Simulation summary

[r2SCAN meta-GGA] Bi6TeO12 in R-3: density = 8.79 g/cm³, cohesive energy = 3.91 eV/atom
[r2SCAN+rVV10] UMoO6 (uranyl molybdate) in R3: formation energy = -2.58 eV/atom; vs measured: UMoO6 (P21/c): formation enthalpy = -1972 kJ/mol (give or take 0.017, at 298 K, by scanning calorimetry of its decomposition)
[r2SCAN meta-GGA] BaPoB2O6 in R-3: net magnetic moment = 0.00 μB/atom
[r2SCAN meta-GGA] BiVS2 in P63/mmc: net magnetic moment = 0.00 μB/atom
[an independent-particle absorption spectrum (r2SCAN+rVV10, shifted to HSE06's gap)] Ti2O7C2 in C2/m, gap: HSE06, wavelength: 589, thickness: 500: theoretical height of the onset of absorption above the band gap = 0.26 eV, spread of the onset of absorption between polarisations = 0.56 eV, absorption coefficient at 589 nm = 0.00 per μm, limiting solar efficiency of a film 500 nm thick = 0.1 %, refractive index at 589 nm = 2.07, birefringence at 589 nm = 0.261
[r2SCAN meta-GGA] YLaS in P4/nmm: largest atomic moment = 0.18 μB, magnetisation = 0.07 T, size of the spin polarisation at Fermi level = 18 %, lead of parallel spins over the best other order = 23 meV per magnetic atom
[r2SCAN meta-GGA] SnPb2Y4Si in Amm2: net magnetic moment = 0.00 μB/atom
[HSE06 hybrid DFT] vacancy-ordered double perovskite cesium hexachlorotellurate(IV): theoretical band gap = 3.29 eV; vs measured: optical gap = 2.51 eV (powder, optical absorption edge)
[r2SCAN meta-GGA] Na2(NO2)(NO3) in P1: density = 2.14 g/cm³, energy above competing phases = 52 meV/atom, cohesive energy = 3.81 eV/atom
[r2SCAN+rVV10] Sn2BO3Br in P321: volume = 19.0 Å³/atom
[r2SCAN meta-GGA] K2TeO3 (potassium tellurate(IV)) in P-3: volume = 20.1 Å³/atom; vs measured: volume = 20.11 Å³/atom (diffraction)
[r2SCAN meta-GGA] SnIn3 in Pm-3m: net magnetic moment = 0.00 μB/atom
[r2SCAN meta-GGA] LaBAs2 in I-42d: volume = 20.3 Å³/atom
[r2SCAN meta-GGA] PbCs4SF4 in Cm: volume = 28.7 Å³/atom
[HSE06 hybrid DFT] LuCsS2 in P6_3/mmc: volume = 28.0 Å³/atom
[HSE06 hybrid DFT] β-dirubidium oxalate: volume = 16.5 Å³/atom; vs measured: volume = 16.09 Å³/atom (diffraction)
[r2SCAN+rVV10] Cd3PtBa4 in Im-3m: density = 6.67 g/cm³, energy above competing phases = 99 meV/atom, cohesive energy = 2.75 eV/atom, states at Fermi level = 0.73 per eV per atom
[r2SCAN meta-GGA] Sb2AsO8P in Pm: volume = 14.7 Å³/atom
[PBEsol, from the optical spectrum] Al2Ag in I4/mmm, wavelength: 633, thickness: 10: plasma energy of the free electrons = 9.83 eV
[DFT (PBEsol)] Os2HfSc in Fm-3m: density = 15.32 g/cm³, states at Fermi level = 0.63 per eV per atom
[r2SCAN meta-GGA] Cd2GeO4 (cadmium orthogermanate) in I4/mmm: mean electron effective mass = 0.20 m_e; vs measured: Cd2GeO4 (amorphous): electron mass = 0.33 m_e
[a learned potential, which relaxed it where DFT didn't] Mo3ZnMgN5 in P3m1: volume, as a learned potential alone relaxes it = 9.70 Å³ per atom, formation energy, as a learned potential alone relaxes it = -0.583 eV per atom, energy above rivals, as a learned potential alone relaxes it = 28 meV per atom
[r2SCAN, from the optical spectrum] ZnPtSc in Pnma: plasma energy of the free electrons = 3.98 eV
[r2SCAN+rVV10] SrTa2Cl12 in Pa-3: density = 3.55 g/cm³, energy above competing phases = 46 meV/atom, cohesive energy = 4.16 eV/atom
[r2SCAN meta-GGA] CsBa2Ta3O10 in P4/mmm: electronic permittivity by r2SCAN = 4.05
[r2SCAN meta-GGA] Zn2P2Se6 (zinc phosphorus triselenide) in C2/m: mean electron effective mass = 0.29 m_e
[r2SCAN meta-GGA] RuVB3 in Cmcm: share of sunlight that a flat surface absorbs = 40 %, plasmonic quality −ε1/ε2 at 450 nm = 0.00, reflectance at 450 nm = 52 %, contrast of the reflectance between polarisations at 450 nm = 5 points
[r2SCAN+rVV10] ZrHg4Cl5 in Cmmm, wavelength: 633, thickness: 10: least plasma energy over polarisations = 0.15 eV, width of the clear window above the lowest plasmon = 0.00 eV, reflectance at 633 nm = 43 %, plasmonic quality −ε1/ε2 at 633 nm = 0.00, lightness L* = 71, redness a* = -5
[r2SCAN meta-GGA] BeLiSb in F-43m: volume = 17.0 Å³/atom; vs measured: BeLiSb (P63mc): volume = 16.78 Å³/atom (diffraction)
[r2SCAN meta-GGA] PbNa5Sb in R3m: formation energy = -0.32 eV/atom
[r2SCAN+rVV10] InS (indium(II) sulfide) in Pbca: theoretical least direct gap = 2.09 eV; vs measured: InS (β, orthorhombic): smallest direct gap = 2.58 eV
[r2SCAN+rVV10] AuCl (aurous chloride) in Cmme: net magnetic moment = 0.00 μB/atom